Computed values

Crystal	Space group	Case	Method	Remark	Result	experiment
monoclinic MoIrAu	P2_1/m, No. 11	on the lattice of MoIrNi	r2SCAN+rVV10	-	density of electronic states g(E) within roughly 0.2 eV on either side of the Fermi level 0.523 states/eV per atom	-
orthorhombic C5H7F2N5	Pnma, No. 62	-	r2SCAN+D3(BJ)+SOC	-	computed lowest direct bandgap 3.613 eV	-
monoclinic TaNb2Co2Al7	Cm, No. 8	-	r2SCAN meta-GGA	-	ρ 6.278 g/cc; avg. NN distance rNN 2.634 angstrom; a-axis lattice constant 13.48 angstrom; b 5.406 angstrom; c-axis lattice parameter 4.898 angstrom; interaxial angle β in the conventional cell 93.57 deg	-
monoclinic LaY4LuO9	Cm, No. 8	-	WC	doubtful: it includes the strain energy of another functional's geometry	heat of formation -3.76 eV per atom	-
tetragonal Tm2PdPtAs2	P-4m2, No. 115	-	PET-OMat-S (machine-learned potential)	-	bulk elastic modulus 105 GPa	-
orthorhombic SnBr2	Pnma, No. 62	-	HSE06 hybrid DFT	-	computed Eg 3.14 eV	band gap 3.5 eV (single crystal, 300 K, optical absorption)
C3S8	P-1	at 6 GPa	HSE06+D3(BJ)	-	V/N 16.0 A^3/atom	C3S8 (P-1) at ambient pressure: volume 20.98 Å³/atom (diffraction)
tetragonal PbGeAs2	P-4m2, No. 115	-	PET-OMat-S (machine-learned potential)	-	heat of formation 0.16 eV per atom	-
monoclinic LuInCl6	C2/c, No. 15	-	rev-vdW-DF2	-	electron band mass 0.84 m_e	-
2H-TaS2	P63/mmc	+1.2% uniaxial strain along [1-100]	HSE06+D3(BJ)	-	V/N 18.1 A^3/atom	unstrained TaS2 (P63/mmc): volume 19.18 Å³/atom (diffraction)
rhombohedral Sr2PtGe	R3m, No. 160	-	GGA-PBEsol	doubtful	avg. Fermi velocity vF 3.142 10⁵ m/s	-
C4F6	R-3m	at 6 GPa	DFT-LDA	doubtful	hole effective mass (harmonic mean over directions) 4.375 m_e	-
tetragonal TmMn2Ge2	I4/mmm, No. 139	-3% biaxial strain in the (110) plane	GGA-PBEsol	-	spin polarisation of the electronic states near the Fermi level -78.65 %; highest spin moment of any atom 1.889 Bohr magnetons; strain energy 24.11 meV per atom; mean in-plane stress σ∥ (positive = tensile) -8.655 GPa	unstrained TmMn2Ge2 (I4/mmm): ordered moment 6.63 μB (polycrystal, for Tm, 2 K, neutron powder diffraction)
Mn2NiIn3	P4/mmm	+3% biaxial strain in the (110) plane	SevenNet-0 (machine-learned potential)	-	strain energy 8.884 meV per atom; mean in-plane stress σ∥ (positive = tensile) 2.580 GPa	-
cubic PuSi	F-43m, No. 216	-	HISS	not the ground state	highest spin moment of any atom 4.157 Bohr magnetons; ΔE relative to Pnma 1773 meV per atom	-
hexagonal Mg3Ni2PdGa3	P-6, No. 174	+2% uniaxial strain along [11-20]	r2SCAN meta-GGA	doubtful	strain energy 2.186 meV per atom	-